According to MACE-MPA-0+D3(BJ) (machine-learned potential), YGaSe₃ [Pnma] (remark: without LO-TO splitting) has a highest zone-center phonon frequency of 208 cm⁻¹.
According to DFT (PBEsol), UGeO₄ [I4₁/amd] has a net magnetic moment of 0.3 μB per atom.
At the r2SCAN+D3(BJ) level, γ-indium monoselenide shows a bulk modulus of 27 GPa. Experiment gives it a bulk modulus of 24 GPa (3-layer polytype, single crystal, single-crystal X-ray diffraction under pressure).
At the vdW-DF-C09 level, Ti₆IrBi [Pm-3] (P = 1.5 GPa) shows a volume of 16 Å³ per atom.
At the vdW-DF-cx level, K₂AlH₅ [P4/mmm] shows a lowest optical phonon at the zone centre (negative if imaginary) of 102.8 cm⁻¹.
At the DFT (r2SCAN) level, BaSc₂Te₄O₁₂ [P-1] shows a formation energy of -2.1 eV per atom.
According to optPBE-vdW, CaGa2Sb [P4/mmm] has a density of states within about 0.2 eV of the Fermi level of 0.406 states/eV per atom.
At the PET-OMat-S (machine-learned potential) level, Al₄SnSiTe₂ [I-4] shows a lowest optical phonon at the zone centre (negative if imaginary) of 62.59 cm⁻¹.
At the DFT (r2SCAN) level, AgH2OCl [Pmma] (-1% biaxial strain in the (001) plane) shows a mean electron effective mass of 0.38 electron masses.
According to PET-OMat-S (machine-learned potential), Eu6Pt2Au [P-31m] (remark: without LO-TO splitting) has a highest zone-center phonon frequency of 117 cm⁻¹.
At the DFT (PBEsol) level, GdTe2 [P4/nmm] (+2% uniaxial strain along [001]) shows a lattice constant a of 4.370 Å, a lattice constant c of 9.024 Å, a density of 7.950 g/cm³, a mean distance to the nearest neighbour of 3.174 Å, a shortest distance from Gd to its first shell of neighbours of 3.216 Å and a longest distance from Gd to its first shell of neighbours of 3.284 Å.
According to r2SCAN+D3(BJ), PdAu₂F₅ [C2/m] (uniaxial strain ∥ [100]: +1%) has an energy relative to the unstrained cell of 0.520 meV/atom and a uniaxial stress, positive in tension of 1.205 GPa.
According to MACE-MPA-0 (machine-learned potential), Ti₃RuZn₂ [P4/mmm] has a shear modulus (Hill average) of 63.93 GPa, a Young's modulus (Hill average) of 165.5 GPa, an elastic constant C11 of 200.8 GPa, an elastic constant C12 of 118.2 GPa, an elastic constant C13 of 100.9 GPa and an elastic constant C33 of 174.4 GPa.
At the DFT (PBEsol) level, Pd₈Sn₃ [C2/m] (remark: without LO-TO splitting) shows a highest zone-center phonon frequency of 205 cm⁻¹.
According to DFT (PBEsol), MgGeAs2 [I-42d] (+2.4% biaxial strain in the (100) plane, other dimensions held) has a calculated smallest direct gap of 0.438 eV.
According to hybrid DFT (HSE06), S (sulfur) [Pm-3m] (P = 1.5 GPa) (remark: doubtful) has a mean Fermi velocity of 18.05 10⁵ m/s.
At the DFT (PBEsol) level, TaO₂ (tantalum dioxide) [I4₁/a] (+3% [110]/[001] shear strain) shows a hole mass (harmonic mean over directions) of 1.645 m_e, an energy relative to the unstrained cell of 3.078 meV/atom and a shear stress of 2.844 GPa.
According to MVS, Mg2RhAl3 [R-3m] (at 10 GPa) has a density of states within about 0.2 eV of the Fermi level of 0.278 states/eV per atom.
According to r2SCAN+D3(BJ), C₆H₈N₂ [P2₁/c] (P = 3 GPa) has a longest distance from N to its first shell of neighbours of 1.336 Å and a change in volume of -13.88 %.
According to PET-OMat-S (machine-learned potential), AuPbSb [F-43m] has a volume of 28 Å³ per atom.
At the DFT (r2SCAN) level, TiVCr₂N₄ [P2/m] shows a density of 5.848 g/cm³, a mean distance to the nearest neighbour of 2.072 Å, a lattice constant a of 5.125 Å, a lattice constant b of 5.937 Å, a lattice constant c of 7.246 Å and a β of the conventional cell of 90.05 °.
According to DFT (PBEsol), Cr5Au3 [P4/mmm] (remark: doubtful) has a formation energy of 0.3 eV per atom.
According to ωB97X, Hg₂Ge₂PAs₃ [C2] (C2 site ordering, fraction of unlike pairs = 42%) (remark: doubtful: it includes the strain energy of another functional's geometry) has an energy relative to the C2 order with 50% unlike pairs of 3.793 meV/atom.
According to SCAN0, Y2Zr2S7 [C2/m] has a calculated band gap of 3.5 eV.
According to DFT (r2SCAN), LiNbO3-type TiMnO₃ (P = 10 GPa) has a lattice constant a of 5.109 Å, a lattice constant c of 13.48 Å, a density of 4.930 g/cm³, a mean distance to the nearest neighbour of 1.901 Å, a shortest distance from O to its first shell of neighbours of 1.865 Å and a longest distance from O to its first shell of neighbours of 2.222 Å. When TiMnO3 (LiNbO3 structure (TiMnO3 II), R3c) at ambient pressure is measured, a = 5.205, c = 13.7 Å. When TiMnO3 (LiNbO3 structure (TiMnO3-II), R3c) at ambient pressure is measured, the density is 4.68 g/cm³.
At the OFR2 level, Fe₅PtPdNi [Amm2] (remark: doubtful: it includes the strain energy of another functional's geometry) shows a formation energy of 0.0 eV per atom.
According to mBEEF, V₂Cu₅Ni [P-4m2] has a volume of 12 Å³ per atom.
According to hybrid DFT (HSE06), Ti2VAu [Ama2] has a transverse speed of sound in a polycrystal of 3.251 km/s and an elastic Debye temperature of 431.0 K.
According to PET-MAD-S 1.6 (machine-learned potential), Mg₂HgSe₃ [C2/m] has a volume of 22 Å³ per atom.
According to DFT (r2SCAN), Cr₂NiIr₅ [I4/mmm] has a density of 17.35 g/cm³, a mean distance to the nearest neighbour of 2.662 Å, a lattice constant a of 5.365 Å, a lattice constant c of 7.472 Å and a mean distance from the Ir site to its 12 nearest neighbours of 2.669 Å.
At the r2SCAN+rVV10 level, Hf₂Se₅S [Pm] shows a calculated smallest direct gap of 0.818 eV.
At the hybrid DFT (HSE06) level, Pd₂TeSeO₆ [Cm] (uniaxial strain ∥ [010]: +2%) shows a mean electron effective mass of 0.86 electron masses.